Calculated properties

According to r²SCAN+rVV10, MgGa2Ge2 [P-3m1] has an energy of formation of 0.0 eV per atom.
According to DFT-r2SCAN, the (100) PdCu₃Zn₄ surface [No. 139] has a work function of 4.6 eV.
At the DFT-PBEsol level, Ti₂TaVC₄ [No. 194] shows an energy of formation of -0.8 eV per atom.
According to DFT-r2SCAN, AlZr6N8 [P3m1] has a bulk modulus of 195 GPa.
According to DFT-r2SCAN, RbScO₂ [No. 194] has a volume of 15 Å³ per atom. In experiments on RbScO2 (P63/mmc), the volume is 14.63 Å³/atom (diffraction).
At the phonons at Γ and the response to a field (r²SCAN) level, Ag₂ZnSiTe₄ [No. 7] (temperature: 600, bands: hse06, carriers: electrons, doping: 19) shows a static permittivity, as AMSET was given it of 10.7 and a polar phonon's effective energy of 20 meV.
At the r²SCAN+rVV10 level, Cs₅SnBi₂P [No. 14] shows an energy of formation of -0.5 eV per atom.
According to Boltzmann equation in PET-MAD, on a structure that the potential relaxed and DFT didn't, ZnGa2HfN4 [Pmn21] (temperature: 300) has a mean lattice thermal conductivity at 300 K by the Boltzmann equation in a learned potential of 41.18 W/(m K), a lattice thermal conductivity in its best direction at 300 K by the Boltzmann equation in a learned potential of 44.72 W/(m K), a lattice thermal conductivity in its worst direction at 300 K by the Boltzmann equation in a learned potential of 39.39 W/(m K), a ratio of the best direction's lattice thermal conductivity to the worst's at 300 K by the Boltzmann equation in a learned potential of 1.14, a mean lattice thermal conductivity with one isotope of each element at 300 K by the Boltzmann equation in a learned potential of 43.84 W/(m K) and a mean width of the phonons, as a share of their frequency, at 300 K by the Boltzmann equation in a learned potential of 0.43 %.